First-principles data

[DFT-PBEsol] Ti2Co2Ni2GaAl (P-4m2): DOS near EF (about ±0.4 eV) = 0.885 states/eV per atom, spin polarisation in the vicinity of the Fermi level = -0.66 %, max. atomic spin moment ms = 0.054 μB
[GW (G₀W₀@r2SCAN)] Cu3Nb2O8 (#2), Zn_Nb, 1/4 substitution (remark: not the ground state): computed widest gap in the density of states around EF = 1.492 eV, computed highest occupied to lowest unoccupied eigenvalue gap = 1.492 eV [lab value: Cu3Nb2O8 (P-1): band gap = 2.5 eV (film, 145 nm, 295 K, UV-vis absorption edge)]
[DFT-PBEsol] Ti4MnSe8 (#119), V_Se× (4-fold site), 26-atom supercell, elemental reference states: defect formation energy = 1.8 eV
[hybrid DFT (HSE06)] Ba3FeSb2O6 (P-3m1) (remark: not the ground state): computed band gap = 0.0 eV
[HSE12] Cs2NbSeCl5 (I4mm), (100) surface, 3.6 Å film: electron affinity = 3.7 eV
[DFT (LDA)] Ag3Sn (#139), (100) facet, thickness t = 4.2 Å (remark: doubtful: the k-mesh, or the interpolation on it, may be too coarse): DOS near EF (about ±0.2 eV) = 0.484 states/eV per atom
[rev-vdW-DF2] LaScCu4 (P6/mmm) (remark: doubtful: it includes the strain energy of another functional's geometry): E_f = -0.2 eV per atom
[OFR2] Ag2SnSb (P21/m), neutral Ag vacancy (site 2 of 2), 32-atom cell: DOS near EF (about ±0.4 eV) = 0.382 states/eV per atom
[DFT (r2SCAN)] MgTiTa (P4/nmm), (110) surface, 4.6 Å film: workfunction = 4.0 eV
[DFT (LDA)] NbFeGe (Pnma), (100) surface, 12.5 Å film: computed band gap = 0.0 eV
[DFT-PBEsol] Y5PdAl4 (P4/mmm), (110) surface, 10.0 Å film: DOS near EF (about ±0.2 eV) = 0.671 states/eV per atom
[vdW-DF3-opt1] Pt4Pd5Ge4 (#2), V_Pt×, 26 atoms/cell: DOS near EF (about ±0.4 eV) = 0.360 states/eV per atom
[Stillinger-Weber (force field)] ordered Cd0.2Hg0.8Se0.6S0.2Te0.2 (#20): GH = 19.83 GPa, Hill-averaged Young's modulus = 52.72 GPa, highest zone-center phonon frequency of the computed cell = 329.2 cm^-1, formation energy referenced to the I-4m2 phases of CdHg4Se4Te and CdHg4S4Te = -0.387 meV per atom, Voigt-Reuss-Hill Poisson ratio ν_VRH = 0.330, aggregate compressional wave velocity VP = 3.192 km/s
[DFT-PBEsol] Fe2PtNi (R-3m), (11-20) surface, 3.9 Å film: mean nearest-neighbour (NN) spacing = 2.408 Å, extent of the slab's atomic coordinates along the surface normal = 2.743 Å, minimum interatomic distance = 2.218 Å
[DFT-PBEsol] KNaSmTaO5 (#129), (100) facet, thickness t = 11.3 Å: magnetic moment per atom = 0.6 Bohr magnetons per atom
[DFT (r2SCAN)] Ba6HfO8 (#225): E_f = -3.1 eV per atom
[MS0] GaAl5 (P-6m2), (11-20) surface, 5.7 Å film: DOS near EF (about ±0.2 eV) = 0.342 states/eV per atom
[PBEsol+U] Si2CN4 (#41): computed widest gap in the density of states around EF = 4.335 eV, computed highest occupied to lowest unoccupied eigenvalue gap = 4.335 eV
[HLE17] Hf3Zr3CN3 (#1), Hf_Zr× (next to 2 C and 4 N), 30 atoms/cell: DOS near EF (about ±0.4 eV) = 0.588 states/eV per atom
[vdW-DF3-opt2] Ta2WAl (#123), (110) facet, thickness t = 9.4 Å: computed band gap = 0.0 eV
[hybrid DFT (HSE06)] Ru2CuO6 (P42/mnm), neutral Cu-on-Ru antisite, 36-atom cell (remark: doubtful: the run may have ended in a false, metastable or unconverged electronic or spin state): DOS near EF (about ±0.4 eV) = 0.384 states/eV per atom
[BLYP] BaRuIrGe2 (I-4m2): DOS near EF (about ±0.2 eV) = 0.408 states/eV per atom
[DFT-PBEsol] Sc3Si5 (P1), neutral Sc vacancy (10-fold site), 32-atom cell: DOS near EF (about ±0.4 eV) = 0.366 states/eV per atom
[DFT (r2SCAN)] Al2Ge2O7 (#11), In_Ge (site 1 of 2), 1/8 substitution: substitution energy E_sub = 2.5 eV